Measurements on FeSi (P213) find a smallest direct gap of 0.07 eV (cubic FeSi (B20), single crystal, 7 K, spectroscopic ellipsometry). GW (G₀W₀@PBE) predicts that epsilon-FeSi (remark: doubtful: the step to a band edge, which was taken from another method's bands, may not hold here) has a theoretical minimum direct band gap of 0.220 eV.

PBE predicts that ScInAlN$_3$ (space group P3m1) has a formation energy of -0.84 eV atom⁻¹.

In the lab, CuCl (F-43m) shows a band gap of 3.4 eV (4 K). GW (G₀W₀@LDA) gives wurtzite CuCl a theoretical energy band gap of 1.54 eV.

rev-vdW-DF2 predicts that Ba2ZrTiO6 (space group Fm-3m) (-0.5% uniaxial strain along [110]) (remark: doubtful) has a hole effective mass m$_h$* harmonically averaged over directions of 1.144 m_e.

PET-OMat-S (machine-learned potential) predicts that InGa$_2$SbAs$_2$ (space group P3m1) has a G$_{VRH}$ of 27.91 GPa, a Young's modulus E in the Hill approximation of 70.42 GPa, a C11 of 90.41 GPa, a C12 of 30.74 GPa, a C13 of 25.08 GPa and a C33 of 99.91 GPa.

rSCAN predicts that ZrTiSi4 (space group F222) (+1.6% uniaxial strain along [010]) has a mean density of states in a window of roughly ±0.2 eV centred on E$_F$ of 0.337 states/eV per atom.

PBEsol predicts that In$_5$AlAs$_2$Sb$_4$ (space group P3m1) (remark: doubtful: it includes the strain energy of another functional's geometry) has a formation energy of -0.09 eV atom⁻¹.

EAM (force field) gives Co2AgCu (space group R3m) a volume per atom of 13.1 Å³ per atom.

PBEsol predicts that Al$_3$As$_2$Sb (space group Imm2) (+1.6% [100] uniaxial strain) has a theoretical energy band gap of 1.00 eV.

optB88-vdW predicts that beta-Ga2O3 (space group C2/m) (+2.4% biaxial strain in the (001) plane) has an energy relative to the unstrained structure of 12.00 meV/atom and an average in-plane stress (tensile positive) of 7.570 GPa.

PW91 predicts that MnSb$_2$FeO$_6$ (space group R3) has a mean density of states in a window of roughly ±0.2 eV centred on E$_F$ of 0.258 states/eV per atom, a spin polarisation in the vicinity of the Fermi level of -100 % and a maximum spin magnetic moment on a single atom of 3.814 Bohr magnetons.

PET-OMat-S (machine-learned potential) gives Na$_2$CoSnO$_4$ (space group C2/m) a volume per atom of 11.8 Å³ per atom.

PET-MAD-S 1.6 (machine-learned potential) predicts that HfTiGeSi3 (space group C2) has a volume per atom of 15.5 Å³ per atom.

GFN1-xTB (tight binding) gives WSSe (space group P-6m2) (+2% biaxial strain in the (0001) plane, other dimensions held) an average electron effective mass of 0.54 m_e.

MS2 gives ReMoSe$_4$ (space group P$\bar{6}$m2) a mean density of states in a window of roughly ±0.2 eV centred on E$_F$ of 0.549 states/eV per atom, a spin polarisation in the vicinity of the Fermi level of 19.33 % and a maximum spin magnetic moment on a single atom of 0.423 Bohr magnetons.

PBEsol+U predicts that Pb$_2$ZrTiO$_6$ (space group R3m) has a theoretical minimum direct band gap of 2.671 eV.